B2 VRu (space group Pm-3m); BLYP; volume 14.1 Å³ per atom; vs expt.: volume 13.50 Å³/atom (diffraction)
hexagonal CaInAsO (space group P63mc, No. 186); SevenNet-0 (machine-learned potential); formation energy -1.41 eV per atom
monoclinic Cu2CdSiS2Te2 (space group C2, No. 5), ε = +2% along [001], all other strain components zero; DFT-r2SCAN; energy relative to the unstrained cell 2.530 meV/atom; uniaxial stress, positive in tension 1.726 GPa
MgZn5Te6 (space group P3m1); DFT-PBEsol (remark: doubtful); mean electronic relative permittivity 8.362; long-wavelength refractive index (mean over directions) 2.892